Calculated properties

At the DFT (PBE) level, Au2Se3 (Fdd2) shows a ΔE_f of -0.01 eV atom⁻¹.
According to SevenNet-l3i5 (machine-learned potential), SrLaAlO4 (I4mm) has a ΔE_f of -3.16 eV atom⁻¹.
According to DFT (PBEsol), NaLaFeTaO6 (F-43m) has a ΔE_f of -2.54 eV atom⁻¹.
At the DFT (LDA) level, Al5Co2MnPtIr (Pm) (remark: doubtful: it includes the strain energy of another functional's geometry) shows a ΔE_f of -0.71 eV atom⁻¹.
According to rVV10, CdSn5Se6 (Cmm2) has a ΔE_f of -0.33 eV atom⁻¹.
At the PET-OMat-S (machine-learned potential) level, TaVSi4 (P2) shows a ΔE_f of -0.46 eV atom⁻¹.
According to PET-OMat-S (machine-learned potential), MgSnSeTe (R3m) has a ΔE_f of -0.66 eV atom⁻¹.
According to DFT (PBE), ordered Cd0.8Zn0.2Te (Imm2) has a ΔE_f of -0.46 eV atom⁻¹.
At the DFT (PBEsol) level, ordered Hf0.5Zr0.5O2 (Pmmm) shows a ΔE_f of -3.56 eV atom⁻¹.
As measured, Ti3Al (P63/mmc) has a formation enthalpy of -100 kJ/mol, or -0.26 eV/atom. At the WC level, Ti3Al (P63/mmc) shows a ΔE_f of -0.30 eV atom⁻¹.
According to DFT (r2SCAN), BaPbTi2O6 (P4mm) has a ΔE_f of -3.01 eV atom⁻¹.
According to DFT (PBE), Zr2NbWC4 (C2/m) (remark: doubtful: it includes the strain energy of another functional's geometry) has a ΔE_f of -0.64 eV atom⁻¹.
At the DFT (PBEsol) level, RuNbO4 (Cmmm) shows a ΔE_f of -1.87 eV atom⁻¹.
At the DFT (PBEsol) level, MgTiCo6C2 (P4/mmm) shows a ΔE_f of -0.24 eV atom⁻¹.
At the PET-OMat-S (machine-learned potential) level, Ta2MoLi (Fm-3m) shows a ΔE_f of 0.19 eV atom⁻¹.
At the DFT (LDA) level, Hf2VN3 (P21/m) (magnetic ordering: ferromagnetic) (remark: doubtful: it includes the strain energy of another functional's geometry) shows a ΔE_f of -1.88 eV atom⁻¹.